Simulation summary

rhombohedral CrNiF6 (R-3, No. 148), biaxially strained by -2% in the (0001) plane; r2SCAN meta-GGA; magnetization M 0.00 μB per atom
orthorhombic BaCu3O4 (Cmmm, No. 65), +0.75% [001] uniaxial strain; r2SCAN meta-GGA (remark: doubtful); magnetization M 0.12 μB per atom
TiMnCrO6 (P312); SCAN+rVV10 (remark: not the ground state); magnetization M 0.56 μB per atom
tetragonal ScCu2O4 (I41/a, No. 88); DFT (PBEsol); magnetization M 0.12 μB per atom
rhombohedral Hf3VS8 (R-3m, No. 166); rev-vdW-DF2 (remark: doubtful); magnetization M 0.08 μB per atom
monoclinic LaY2Co4Ga2 (C2/m, No. 12); DFT (PBEsol); magnetization M 0.08 μB per atom
rhombohedral RbCrSe2 (R-3m, No. 166), AFM ↑↑↓↓; SCAN0; magnetization M 0.00 μB per atom
CoSnO3 (R-3), -3% uniaxial strain along [0001], other dimensions held; HSE06 hybrid DFT; magnetization M 0.60 μB per atom
orthorhombic Ti3WO8 (Immm, No. 71); DFT (PBEsol); magnetization M 0.04 μB per atom
hexagonal FeSn (P6/mmm, No. 191); DFT-LDA; magnetization M 0.70 μB per atom
quadruple perovskite SrCu3Sn4O12; vdW-DF2; magnetization M 0.15 μB per atom
D022 VPt3 (I4/mmm, No. 139), biaxially strained by +0.75% in the (100) plane; DFT (PBEsol); magnetization M 0.13 μB per atom [observed: unstrained VPt3 (I4/mmm): saturation moment per atom = 0.025 μB (4.2 K, high-field magnetization to 150 kOe)]
MnFe2Al (P4/mmm); optB86b-vdW+SOC; magnetization M 1.44 μB per atom [observed: MnFe2Al (Fm-3m): saturation moment per atom = 0.395 μB (magnetization)]
MnAl6Ge2 (P-62m), on the lattice of MnAl6Sn2; r2SCAN meta-GGA; magnetization M 0.13 μB per atom
tetragonal MgV2O4 (I41/amd, No. 141), pressure: 5 GPa; DFT (PBEsol); magnetization M 0.00 μB per atom
orthorhombic MnFe6Ga6 (Immm, No. 71); DFT (PBEsol); magnetization M 1.14 μB per atom
trigonal CsScMnI6 (P312, No. 149), biaxially strained by -1.5% in the (0001) plane; DFT (PBEsol); magnetization M 0.56 μB per atom
triclinic FeNiPt2 (P-1, No. 2); DFT (PBEsol); magnetization M 1.10 μB per atom
hexagonal NbMnGaC (P-6m2, No. 187); DFT (PBEsol); magnetization M 0.24 μB per atom
tetragonal Mn4Ni5 (I4/mmm, No. 139); HSE06 hybrid DFT (remark: not the ground state); magnetization M 2.20 μB per atom
hexagonal TiCr2VC2 (P63/mmc, No. 194); DFT (PBEsol) (remark: doubtful); magnetization M 0.05 μB per atom
tetragonal Ti2Fe2Rh2ZnAl (P-4m2, No. 115); DFT (PBEsol); magnetization M 0.04 μB per atom
monoclinic Ni2Pd8Ga (C2/m, No. 12); BEEF-vdW; magnetization M 0.25 μB per atom
triclinic MnAu2Ag6 (P-1, No. 2); vdW-DF-cx; magnetization M 0.47 μB per atom